First-principles data

GeSi2O6 (C222), +1% biaxial strain in the (010) plane
functional: PBEsol
calculated bandgap: 4.53 eV

trigonal NbWAl₁₀ (P312), biaxial ε_∥ = +1.5%, (0001) plane
functional: revTPSS
calculated bandgap: 0.00 eV

orthorhombic MgSi₂O₄ (Imma)
functional: LDA
calculated bandgap: 1.26 eV

PbAl2ZrO6 (P4/mmm), at 16 GPa
functional: HSE06
calculated bandgap: 2.85 eV

trigonal In₂Ga₂SSe₃ (P3m1), biaxial ε_∥ = +2%, (0001) plane
functional: PBE0@PBE
remark: doubtful: the step to a band edge, which was taken from another method's bands, may not hold here
calculated bandgap: 0.82 eV

monoclinic Fe₂WMoO₈ (P2), +1.6% biaxial strain parallel to (010), zero out-of-plane strain
functional: PBE
calculated bandgap: 0.00 eV

hexagonal AlN (P6₃/mmc), starting from the NiAs-type structure
functional: TPSS
calculated bandgap: 4.94 eV
experiment: AlN (2H, P63mc): band gap = 6.2 eV (direct)

Mo₃Se₅S, 2D sheet, under an in-plane biaxial strain of +0.75%
functional: HSE06
calculated bandgap: 1.87 eV

rhombohedral ordered Mg₀.₅Zn₀.₅O (R-3m)
functional: LDA
calculated bandgap: 2.60 eV
experiment: Mg0.5Zn0.5O (alloy): band gap = 4.5 eV (film, metastable solid solution)

hexagonal Hf₃P₂S₃ (P-62m), +3.6% strain along [11-20], no Poisson relaxation
functional: r2SCAN+rVV10
calculated bandgap: 0.00 eV

hexagonal Na₂SeO (P6₃mc)
functional: HSE06
calculated bandgap: 0.98 eV

Cu (Fm-3m), +1% uniaxial strain along [111]
functional: PW91
calculated bandgap: 0.00 eV
experiment: unstrained Cu (Fm-3m): band gap = 0 eV (a metal, no gap)

trigonal Sc₅AlN₆ (P31m), cell parameters taken from AlGa₅N₆
functional: r²SCAN
calculated bandgap: 3.31 eV

cubic TiF₃ (Pm-3m)
functional: PBE
calculated bandgap: 0.00 eV

monoclinic Cs₂BiSbO₄ (C2), ordering with C2 symmetry, 100% of pairs unlike
functional: HSE06@PBE
calculated bandgap: 3.33 eV

trigonal Sn₃SSe₅ (P3m1)
functional: rev-vdW-DF2
calculated bandgap: 0.44 eV
experiment: Sn3SSe5 (alloy, P-3m1): optical gap = 1.41 eV (300 K, piezoreflectance)